First-principles data

[PET-MAD-S 1.6 (machine-learned potential)] Al3AsGaSb3 in Pmm2, orthorhombic: mean atomic volume = 27.7 Å³ per atom
[DFT-HSE06] BrCs2F5KMo in I4mm, tetragonal: mean atomic volume = 24.5 Å³ per atom
[DFT-HSE06] TiV2 in I4/mmm: mean atomic volume = 14.5 Å³ per atom
[MACE-MPA-0 (machine-learned potential)] B5N2P2As in I-4m2: mean atomic volume = 9.7 Å³ per atom
[r²SCAN+D4] P in P2/m, monoclinic: mean atomic volume = 20.1 Å³ per atom [experiment: P (Cmce): volume 19.03 Å³/atom (293 K, diffraction)]
[DFT-PBEsol] BCCs in P-6m2, hexagonal: mean atomic volume = 14.6 Å³ per atom
[PET-OMat-S (machine-learned potential)] SrAg2S2 in P-3m1: mean atomic volume = 22.7 Å³ per atom
[DFT-HSE06] AlGaO2S2Zn in C2, monoclinic, +2% biaxial strain in the (001) plane: mean atomic volume = 17.1 Å³ per atom
[DFT-PBEsol] TaMoW2 in P2/m: mean atomic volume = 16.0 Å³ per atom
[r²SCAN+D3(BJ)-ATM] indium aluminum tungsten oxide (InAlWO6) in P-31c, trigonal, +1% biaxial strain in the (0001) plane: mean atomic volume = 11.0 Å³ per atom
[MACE-MPA-0+D3(BJ) (machine-learned potential)] gallium niobium oxide (GaNbO4) in I-4, tetragonal: mean atomic volume = 22.6 Å³ per atom [experiment: GaNbO4 (C2): volume 12.59 Å³/atom (diffraction)]
[PET-OMat-S+D3(BJ) (machine-learned potential)] Hg5S4Te in I-4: mean atomic volume = 27.6 Å³ per atom
[DFT-r2SCAN] intermetallic Ti3WAl2 in P-3m1, trigonal: mean atomic volume = 15.9 Å³ per atom
[r²SCAN+D3(BJ)] PSi in R-3m, rhombohedral, at 4.5 GPa: mean atomic volume = 18.5 Å³ per atom [experiment: PSi (Cmc21) at ambient pressure: volume 20.64 Å³/atom (293 K, diffraction)]
[DFT-r2SCAN] BeZn4Se5 in I-4m2: mean atomic volume = 21.6 Å³ per atom
[DFT (LDA)] barium indium oxide (Ba2In2O5) in P4/mmm, tetragonal: mean atomic volume = 15.7 Å³ per atom [experiment: Ba2In2O5 (Ima2): volume 16.97 Å³/atom (diffraction)]